## black P (#64), uniaxial [100] strain of -0.75%
r2SCAN+D3(BJ) results
lattice constant a: 3.271 Å
unit cell dimension b: 10.62 Å
lattice parameter c: 4.466 Å
density: 2.651 g cm⁻³
average distance from each atom to its closest neighbor: 2.201 Å
minimum first-shell distance around P: 2.201 Å
lab value: P (A17 orthorhombic, Cmce): a = 3.314, b = 10.48, c = 4.375 Å (300 K, high-pressure powder XRD, on the paper's own axes); unstrained P (black phosphorus, Cmce): density 2.7 g/cm³ (approximate)

## HfCuGa5 (P4/mmm)
DFT (LDA) results
DOS within ~0.2 eV of EF: 0.333 states/eV per atom

## VRuAgZn (#216), with the lattice vectors of VRuRhZn
optB88-vdW results
net spin moment: 0.23 μB per atom

## LuNiCuZn (#160)
DFT-PBEsol results
enthalpy of formation: -0.29 eV atom⁻¹

## InGa2 (#227)
LDA (VWN) results
computed band gap: 0.00 eV

## TaIrCoNi (#119)
optB86b-vdW results
net spin moment: 0.20 μB per atom

## GaSc4N5 (#87)
DFT-r2SCAN results
directionally averaged hole effective mass (harmonic mean): 0.404 m_0
Hill-averaged shear modulus GH: 145.4 GPa
modulus of elasticity (Hill average): 355.4 GPa
second-order elastic constant C11: 385.0 GPa
second-order elastic constant C12: 132.5 GPa

## MgSiSb2 (#122)
DFT (LDA) results
maximum phonon frequency at Γ (simulation cell): 343.9 cm-1

## Y2LiSn (P4/mmm)
DFT-PBEsol results
direction-averaged ρλ: 16.49 10⁻¹⁶ Ω m²
product of resistivity and electron mean free path in the ab plane: 14.79 10⁻¹⁶ Ω m²
ρ0λ along c: 21.41 10⁻¹⁶ Ω m²
νH: 0.243
longitudinal acoustic velocity (polycrystalline average): 4.375 km s⁻¹
transverse elastic wave velocity in the polycrystal: 2.549 km s⁻¹

## Pd3Cu2AuIn6 (#148)
DFT-HSE06 results
V/N: 20.5 Å3/atom

## CoPdSi (#216), with the lattice vectors of IrPdSi
LDA (VWN) results
computed band gap: 0.00 eV

## Sc2ZnIn (#225)
AM05 results
remark: without LO-TO splitting
ω_max(Γ): 218 cm-1